| formula | symmetry | measured | theory | result |
|---|---|---|---|---|
| palladium ditelluride (PdTe2) | #12 | PdTe2 (P-3m1): plasma energy = 4.5 eV (in the basal plane, 10 K, infrared reflectivity) | r2SCAN+rVV10 | Drude plasma frequency 3.83 eV; square root of the mean-square Fermi velocity 5.45 ×10⁵ m/s; product of electrical resistivity ρ and carrier mean free path λ 19.7 ×10⁻¹⁶ Ω m²; smallest intraband plasma frequency 3.14 eV; largest principal plasma frequency 4.46 eV; product of resistivity and electron mean free path along the most favourable axis 15.2 ×10⁻¹⁶ Ω m² |
| MgCuAuGa | F-43m | - | r2SCAN | E_f -0.25 eV per atom |
| Ca3Ga | #11 | - | r2SCAN | calculated band gap E_g 0.00 eV |
| Ni2CuSi4 | #166 | - | r2SCAN | real relative permittivity (n² − k²) at 633 nm 5.1; Im(ε) at 633 nm 16 |